DFT results

formula	space group	system	expt.	method	remark	result
Pt2Ta	Cmcm	-	-	HSE	-	N(E) within ~0.2 eV of EF 0.291 states/eV per atom
La2PtRhP2	P-6m2	-	-	MS2	-	formation energy per atom -1.3 eV per atom
HKSZn	R-3m	-	-	GGA-PBEsol	-	effective mass of electrons 0.24 m_e
ordered AlSb0.5As0.5	P-4m2	1/1 superlattice	-	GGA-PBEsol	doubtful	low-frequency dielectric constant 13
beta-silicon nitride	-	uniaxial strain ∥ [11-20]: -0.75%	unstrained Si3N4 (β, P63/m): static permittivity 7.9 (ceramic, 298 K)	r²SCAN	-	low-frequency dielectric constant 8
SrS2	I4/mcm	-	SrS2 (C2/c): band gap 2.47 eV (nanostructure, diffuse reflectance)	r²SCAN	-	calculated electronic band gap 1.7 eV
AsGa4N2P	I-42m	-	-	SG4	-	formation energy per atom -0.2 eV per atom
Ga4HfV2	I4/mmm	-	-	r²SCAN	-	ab-plane electron-phonon resistivity at 300 K 40.48 μΩ·cm; phonon-limited resistivity along the c axis at 300 K 39.65 μΩ·cm; electron-phonon coupling parameter 0.204; electron MFP at 300 K 8.234 nm
Al5As6BiIn2	R3m	-	-	r²SCAN	-	N(E) within ~0.4 eV of EF 0.105 states/eV per atom
AuLa2Si2Zn	P-6m2	-	-	PET-OMAD-S (machine-learned potential)	-	G_VRH 43.61 GPa; Young's modulus (Voigt–Reuss–Hill average) 111.6 GPa; stiffness matrix element C11 164.5 GPa; stiffness matrix element C12 66.99 GPa; stiffness matrix element C13 59.11 GPa; stiffness matrix element C33 93.82 GPa
NO2ScZn2	Cmc2_1	-	-	GGA-PBEsol	without LO-TO splitting	highest phonon wavenumber at q = 0 (without LO–TO splitting) 605 cm^-1
FePdPt2	P4/mmm	-	-	r²SCAN+rVV10	not the ground state	calculated electronic band gap 0.0 eV
EuGe2-type barium disilicide	-	under biaxial strain of +0.75% in the (10-10) plane	-	r²SCAN	-	N(E) within ~0.2 eV of EF 0.277 states/eV per atom; Fermi-surface average of vF 5.616 10⁵ m/s; E_strain 0.775 meV atom⁻¹; mean in-plane stress σ∥ (positive = tensile) 0.742 GPa
CMgScZr2	P4/mmm	-	-	GGA-PBEsol	-	compression modulus 113 GPa
HfS8Ti2V	P3m1	-	-	PBEsol+DMFT	-	largest screened d-shell local moment in the paramagnetic phase 0.796 μ_B; largest unscreened (instantaneous) d-shell local moment 1.890 μ_B; quasiparticle mass enhancement factor m*/mb 1.695
HfN2Zn	I-42d	-	-	WC	-	calculated minimum direct band gap 2.610 eV
CuPd2Sn4	R-3m	under an applied pressure of 4 GPa	-	HSE	-	lowest optical phonon frequency at Γ (imaginary shown as negative) 57.78 cm^-1
MgNa2Se4Sn	I-4	-	-	LDA	doubtful: it relaxed to a cell whose proportions differ from the given one's by over 8%	calculated electronic band gap 1.6 eV
PbSSeSn	R3m	under an applied pressure of 1.5 GPa	-	r²SCAN	doubtful: the gap is so narrow that the bands may be crossed or inverted	calculated minimum direct band gap 0.109 eV
Hg5Se4Te2Zn	P3m1	-	-	GGA-PBEsol	-	lowest optical phonon frequency at Γ (imaginary shown as negative) 14.88 cm^-1
InLuN2	I4_1/amd	-	-	HSE	-	calculated electronic band gap 2.1 eV
PdTa	P4/nmm	under biaxial strain of -1.5% in the (001) plane	-	HISS	-	lowest optical phonon frequency at Γ (imaginary shown as negative) 144.1 cm^-1
BaCu2Mg2	I4/mmm	-	-	GGA-PBEsol	-	formation energy per atom 0.0 eV per atom
CaINSr	P6_3mc	-	-	GGA-PBEsol	-	low-frequency dielectric constant 15